Simulation summary

- WSi in #187: LDA resistivity times mean free path, ρλ (in the basal plane) 20.62 10⁻¹⁶ Ω m², resistivity times mean free path, ρλ (along c) 13.72 10⁻¹⁶ Ω m²
- Ba2SrZr2SnO9 in #156, ε_biax = +1% in the (0001) plane: PBE electron effective mass 0.83 m_e
- BaZrO2Cl2 in #99: revPBE theoretical band gap 1.94 eV
- ordered Ta0.4Nb0.6C in #166, ε_biax = -1% in the (0001) plane: PBE lattice constant a 3.136 Å, lattice constant c 39.09 Å, density 10.48 g/cm³, mean distance to the nearest neighbour 2.224 Å, shortest distance from Nb to its first shell of neighbours 2.227 Å, longest distance from Nb to its first shell of neighbours 2.244 Å
- ZrTe2, free-standing 2D crystal: PBEsol lattice constant a 3.876 Å, mean distance to the nearest neighbour 2.882 Å, height between the outermost atoms 3.633 Å
- Cr4Sn2CN in #164: WC magnetic moment 0.50 μB/atom
- Cs2Sn2Cl3Br3 in #99, ε_biax = +0.8% in the (110) plane: HSE06@PBE theoretical smallest direct gap 1.216 eV [experiment: unstrained CsSnCl1.5Br1.5 (alloy, Pm-3m): band gap = 2.26 eV (diffuse reflectance)]
- TiNbVN3 in #44: PET-OMat-S (machine-learned potential) (remark: without LO-TO splitting) highest zone-center phonon 579 cm-1